Simulation summary

Within LDA, K2CrF4 (Fmmm) (remark: not the ground state) is found to have a largest spin moment on one atom of 3.847 μB.
LiCdCoF6 (No. 163) (opposite spins on successive (0001) layers) was studied in GGA-PBEsol, where its largest spin moment on one atom equals 3.044 μB and its energy relative to the ferromagnetic start equals -2.41 meV per Co atom.
A two-dimensional (2D) nanosheet of GeCrTe3 (biaxially strained in plane by +4%) was studied in GGA-PBE, where its largest spin moment on one atom equals 2.910 μB, its energy relative to the unstrained cell equals 25.90 meV/atom and its mean in-plane stress, positive in tension equals 2.421 N/m.
K6PbNiO5 (No. 2) was studied in PBE+U, where its largest spin moment on one atom equals 1.690 μB.
As measured, InCrO3 (Pnma) has an ordered moment of 2.5 μB (for Cr, 1.5 K, neutron powder diffraction). InCrO3 (No. 161) was studied in PBE+U, where its largest spin moment on one atom equals 2.996 μB.
Within LDA, VCl3 (No. 148) (+1.5% isotropic strain within the (0001) plane) (remark: not the ground state) is found to have a largest spin moment on one atom of 1.725 μB.
Within LDA, CaMnSnO4 (No. 74) (+3% [100] uniaxial strain) is found to have a largest spin moment on one atom of 4.363 μB, an energy relative to the unstrained cell of 4.200 meV/atom and a uniaxial stress, positive in tension of 3.177 GPa.
Within r²SCAN, Co2OF3 (No. 74) is found to have a largest spin moment on one atom of 2.980 μB.
Within GGA-PBEsol, Gd2CuO4 (No. 139) (-1% [110] uniaxial strain) is found to have a largest spin moment on one atom of 6.772 μB, an energy relative to the unstrained cell of 1.369 meV/atom and a uniaxial stress, positive in tension of -3.218 GPa.
Within GGA-PBEsol, GdLuO3 (No. 156) is found to have a largest spin moment on one atom of 6.772 μB.
Within PBE+U, CoMn2O5 (No. 38) is found to have a largest spin moment on one atom of 3.520 μB.
Within r²SCAN, Sc2BiCoO6 (No. 9) is found to have a largest spin moment on one atom of 2.940 μB.